Within PET-MAD-S 1.6 (machine-learned potential), In$_4$BPAs$_4$ (Imm2, No. 44) (remark: without LO-TO splitting) is found to have a highest Γ-point phonon frequency of 527 cm-1.

Within PET-OMat-S (machine-learned potential), GaCoF$_6$ (R$\bar{3}$, No. 148) (remark: without LO-TO splitting) is found to have a highest Γ-point phonon frequency of 624 cm-1.

TiFe$_2$Al (P4/mmm, No. 123) was studied in DFT (LDA) (remark: without LO-TO splitting), where its highest Γ-point phonon frequency equals 389 cm-1.

ScTa3O9 (Pnma) was studied in DFT (r2SCAN) (remark: without LO-TO splitting), where its highest Γ-point phonon frequency equals 921 cm-1.

Within PET-OMat-S (machine-learned potential), CaSc$_2$In$_4$ (I4/mmm, No. 139) (remark: without LO-TO splitting) is found to have a highest Γ-point phonon frequency of 239 cm-1.

Tl3SbBr6 (Fm-3m) was studied in WC (remark: without LO-TO splitting), where its highest Γ-point phonon frequency equals 183 cm-1.

GeSiO$_4$ (I4$_1$md, No. 109) ((001)-plane biaxial strain: +3%) was studied in DFT (r2SCAN) (remark: without LO-TO splitting), where its highest Γ-point phonon frequency equals 860 cm-1.

Within EAM (force field), MgPt2 (Pnma) (remark: without LO-TO splitting) is found to have a highest Γ-point phonon frequency of 441 cm-1.

MgSnN$_2$ (Cm, No. 8) was studied in SevenNet-l3i5+D3(BJ) (machine-learned potential) (remark: without LO-TO splitting), where its highest Γ-point phonon frequency equals 650 cm-1.

Ta$_2$SnSe$_4$ (Imm2, No. 44) was studied in SevenNet-0 (machine-learned potential) (remark: without LO-TO splitting), where its highest Γ-point phonon frequency equals 235 cm-1.

Within MACE-MPA-0 (machine-learned potential), YTi$_2$Al$_4$ (I4/mmm, No. 139) (remark: without LO-TO splitting) is found to have a highest Γ-point phonon frequency of 280 cm-1.

Within MACE-MPA-0+D3(BJ) (machine-learned potential), C$_{22}$H$_8$NiO$_6$S$_{12}$ (P2$_1$/c, No. 14) (remark: without LO-TO splitting) is found to have a highest Γ-point phonon frequency of 3200 cm-1.

Within DFT (r2SCAN), LaAgOSe (P4/nmm) (remark: without LO-TO splitting) is found to have a highest Γ-point phonon frequency of 436 cm-1.

Pt$_3$RuNi$_4$ (Pmm2, No. 25) was studied in DFT (PBEsol) (remark: without LO-TO splitting), where its highest Γ-point phonon frequency equals 257 cm-1.

Within DFT (PBEsol), FeCo$_2$Ni$_9$ (P4/mmm, No. 123) (remark: without LO-TO splitting) is found to have a highest Γ-point phonon frequency of 291 cm-1.

Within MACE-MPA-0 (machine-learned potential), InAl$_3$N$_2$As$_2$ (R3m, No. 160) (remark: without LO-TO splitting) is found to have a highest Γ-point phonon frequency of 650 cm-1.

Within DFT (r2SCAN), Sr2HfPbO6 (R3) (remark: doubtful; without LO-TO splitting) is found to have a highest Γ-point phonon frequency of 744 cm-1.

SrCaSnPbTe$_4$ (P2/m, No. 10) was studied in DFT (PBEsol) (remark: without LO-TO splitting), where its highest Γ-point phonon frequency equals 166 cm-1.

Ru2AgSn4 (R-3m) was studied in PET-MAD-S 1.6 (machine-learned potential) (remark: without LO-TO splitting), where its highest Γ-point phonon frequency equals 192 cm-1.

Within DFT (PBEsol), ScPt5As (P4/mmm) (remark: without LO-TO splitting) is found to have a highest Γ-point phonon frequency of 271 cm-1.

Within MACE-MPA-0 (machine-learned potential), Ba$_2$GaNbO$_6$ (P4/mmm, No. 123) (uniaxial [100] strain of -2.4%, laterally clamped) (remark: without LO-TO splitting) is found to have a highest Γ-point phonon frequency of 656 cm-1.

Within EAM (force field), Co$_3$PtNi$_4$ (P4/mmm, No. 123) (remark: without LO-TO splitting) is found to have a highest Γ-point phonon frequency of 309 cm-1.

Within DFT (PBEsol), Mn$_4$Se$_3$S (P$\bar{4}$3m, No. 215) (remark: not the ground state; without LO-TO splitting) is found to have a highest Γ-point phonon frequency of 283 cm-1.

Within r²SCAN+D3(BJ), beta-InSe (P63/mmc) (+1% uniaxial strain along [0001]) (remark: without LO-TO splitting) is found to have a highest Γ-point phonon frequency of 228 cm-1. In experiments on unstrained InSe (P63/mmc), the highest zone-centre phonon is 226.7 cm⁻¹ (single crystal, Raman).